DFT results

[GAM] BaSrCrSnO₆ (space group F4̄3m): electronic density of states near the Fermi level (within about 0.2 eV) = 0.506 states/eV per atom, spin polarisation in the vicinity of the Fermi level = 100 %, maximum atom-resolved spin moment = 2.286 Bohr magnetons
[PBEsol+SOC] RhPd₃ (space group Pmmn), on the lattice of RhNi3: electronic density of states near the Fermi level (within about 0.2 eV) = 1.670 states/eV per atom
[PET-OMat-S (machine-learned potential)] In₃PAs₂ (space group I4̄m2): elastic constant C44 = 36.24 GPa, Poisson's ratio (Hill) = 0.272, empirically predicted hardness HV = 4.165 GPa, longitudinal wave velocity of the polycrystalline aggregate = 4.160 km/s, polycrystalline shear wave velocity = 2.328 km/s, Debye temperature from elastic constants = 252.4 K
[r2SCAN] NbMoC₂ (space group P6̄): volume per atom = 11 Å³/atom
[HSE12] YbAsO4 (space group I41/amd), +1.5% uniaxial strain along [001] (remark: 4f levels left out): calculated VBM–CBM gap = 6.5 eV
[PBEsol] Fe₆InSb (space group P4/mmm), +3.6% biaxial strain in the (001) plane, other dimensions held: calculated VBM–CBM gap = 0.0 eV
[PET-OMat-S (machine-learned potential)] Ni₁₂In₂AlGa (space group I4/mmm), -2.4% biaxial strain in the (001) plane: volume per atom = 12 Å³/atom
[LAK] Ti3S4SeTe (space group P3m1), at 2 GPa: electronic density of states near the Fermi level (within about 0.2 eV) = 0.312 states/eV per atom
[PBEsol] Ga₂AlB₂P₅ (space group R3m): formation enthalpy = -0.2 eV per atom
[PBEsol] Ti₈SiGeC₄S₂ (space group Imm2), at 4 GPa: electronic density of states near the Fermi level (within about 0.4 eV) = 0.335 states/eV per atom
[HSE06] Cd₂HgBeTe₄ (space group Cm): effective mass of electrons = 0.10 m0
[LDA] Pb₅Bi₂O₂ (space group P4/mmm): electronic density of states near the Fermi level (within about 0.2 eV) = 0.096 states/eV per atom
[rev-vdW-DF2] W₂Mo₂Se₃Te₅ (space group Cm), at 8 GPa: volume per atom = 21 Å³/atom
[HSE06] tellurium (Te) (space group R3̄), at 2 GPa: lattice constant a = 12.15 Å, c-axis lattice parameter = 4.583 Å, mass density = 6.510 g/cm3, nearest-neighbor distance averaged over all atoms = 2.807 Å, shortest Te–neighbor distance in the first coordination shell = 2.807 Å, distance from Te to its farthest first-shell neighbor = 3.416 Å [experiment: Te (hexagonal chains, P3121) at ambient pressure: density = 6.25 g/cm³ (298 K)]
[PET-OMat-S (machine-learned potential)] Ru₆Ga₅Sn (space group Cmmm) (remark: without LO-TO splitting): highest optical phonon frequency at Γ = 240 cm⁻¹
[HSE06] RbTe (space group Pbam): lattice constant a = 5.959 Å, cell length b = 11.26 Å, c-axis lattice parameter = 4.891 Å, mass density = 4.314 g/cm3, nearest-neighbor distance averaged over all atoms = 3.243 Å [experiment: a = 11.151, b = 5.854, c = 4.821 Å (Rietveld refinement of powder diffraction data, on the paper's own axes)]
[PBEsol] La₂Cr₂CSi₂ (space group I4/mmm): calculated VBM–CBM gap = 0.0 eV
[PET-OMat-S (machine-learned potential)] Co₃Pt₅ (space group P4/mmm): bulk modulus B = 187 GPa
[HSE06] wurtzite-derived Mg₂SbN₃: calculated VBM–CBM gap = 2.8 eV
[HSE06] Yb4SiSe3 (space group I4/mmm): electronic density of states near the Fermi level (within about 0.2 eV) = 0.645 states/eV per atom
[BLYP+D3] BaSeP₂O₈ (space group C2/m): calculated VBM–CBM gap = 3.0 eV
[r2SCAN] MgInSnPb (space group P4mm): electronic density of states near the Fermi level (within about 0.2 eV) = 0.403 states/eV per atom
[LDA] Ga₅AlN₂P₄ (space group P3m1): calculated VBM–CBM gap = 0.0 eV
[r2SCAN] HfTa₂SiC₄ (space group P3m1): formation enthalpy = -0.2 eV per atom
[r2SCAN] AgCu₈ (space group P3̄1m), +1% uniaxial strain along [1-100]: volume per atom = 12 Å³/atom
[PET-OMat-S (machine-learned potential)] Ti₂CoAl₄ (space group Cm): volume per atom = 15 Å³/atom
[r2SCAN] fluorite-type plumbic oxide: electronic density of states near the Fermi level (within about 0.2 eV) = 0.256 states/eV per atom, average electron speed at the Fermi level = 2.119 10⁵ m/s
[r2SCAN] ordered Ge₀.₅Si₀.₅O₂ (space group P4̄2₁m), +0.8% biaxial strain in the (001) plane: volume per atom = 9 Å³/atom
[r2SCAN] ZrTi5S8 (space group Cmmm), -1.5% uniaxial strain along [001]: electronic density of states near the Fermi level (within about 0.4 eV) = 0.713 states/eV per atom, σ_uniaxial (tensile > 0) = -2.201 GPa
[r2SCAN+D4+SOC] Rb₃K₂CuAsP (space group R3̄m), R-3m order with 0% unlike pairs (remark: doubtful: it includes the strain energy of another functional's geometry): formation enthalpy = -0.4 eV per atom
[PBEsol] InGa3Al2N6 (space group R3), -3% biaxial strain in the (11-20) plane: calculated VBM–CBM gap = 2.1 eV
[sX-LDA] PbHfS₃ (space group R3m): calculated minimum direct band gap = 2.017 eV